DFT results

With r2SCAN+U+rVV10, we obtain for PbVO3 (space group P4mm) an E_f of -2.06 eV/atom.
With DFT-r2SCAN, we obtain for hexagonal ScRbO2 (space group P63/mmc) a volume of 14.6 Å3/atom. Measurements on ScRbO2 (P63/mmc) find a volume of 14.63 Å³/atom (diffraction).